Within DFT (LDA), Hg2AsI [R3m] is found to have a heat of formation of -0.21 eV per atom.
Within DFT-PBE, Mg2SO4 [#13] is found to have a heat of formation of -1.50 eV per atom.
Within DFT-PBE, Cu3CSe [#47] is found to have a heat of formation of 0.52 eV per atom.
Within PBE+U, NiLi2F5 [#15] is found to have a heat of formation of -2.59 eV per atom.
NbScSr2O6 [#123] was studied in PW91, where its heat of formation equals -3.12 eV per atom.
Ga2S2Se [P-3m1] was studied in PBE+D3(BJ), where its heat of formation equals -0.45 eV per atom.
M-yttrium tantalate was studied in DFT-PBE (remark: doubtful: it includes the strain energy of another functional's geometry), where its heat of formation equals -3.33 eV per atom. As measured, it has a formation enthalpy of -2067 kJ/mol (powder, 298 K, oxide melt solution calorimetry).
WMoTe4 [P-6m2] was studied in DFT (LDA) (remark: doubtful: it includes the strain energy of another functional's geometry), where its heat of formation equals -0.19 eV per atom.